First-principles data

Mn2Si2O7 [Cm]
functional: r2SCAN+U+rVV10
net magnetization: 0.00 Bohr magnetons per atom

pure-silica chabazite (SiO2) [R-3m]
functional: r²SCAN
atomic volume: 22.0 Å3/atom
experimental value: SiO2 (P3221): volume = 12.56 Å³/atom (298 K, diffraction)

La8TiP [C2]
functional: r²SCAN
crystal density: 6.06 g/cm3
cohesive energy: 4.11 eV per atom
density of states at the Fermi level: 1.06 per eV per atom

SrGa4 [I4/mmm]
functional: r²SCAN
bulk modulus B: 58 GPa

BaAu [Pnma]
functional: r²SCAN
atomic volume: 33.5 Å3/atom
experimental value: volume = 32.83 Å³/atom (diffraction)

Mg2Ni3GaH2 [P4/mmm]
functional: r²SCAN
heat of formation: -0.26 eV per atom

Rb2LiGdCl6 [Fm-3m]
functional: r2SCAN+rVV10
remark: the magnetic order is undecided
maximum on-site magnetic moment: 6.94 μ_B
saturation magnetic polarisation J_s: 0.30 T
energy by which FM order is favored over the best competing order: 0.0 meV per magnetic atom

Fe6O5Cl8 [C2/m]
functional: r2SCAN+U
heat of formation: -1.31 eV per atom

LiRuB [Pbcm]
functional: r²SCAN
crystal density: 5.23 g/cm3
energy relative to competing phases: 27 meV per atom
cohesive energy: 4.96 eV per atom
density of states at the Fermi level: 0.31 per eV per atom

inverse trirutile Cr2WO6 [P42/mnm]
functional: HSE06
atomic volume: 10.3 Å3/atom
experimental value: volume = 10.35 Å³/atom (diffraction)

Pb2FeOsO6 [P-1]
functional: r2SCAN+U
heat of formation: -1.38 eV per atom

RbCuNpS3 [Cmcm]
functional: r²SCAN
crystal density: 5.33 g/cm3
cohesive energy: 4.53 eV per atom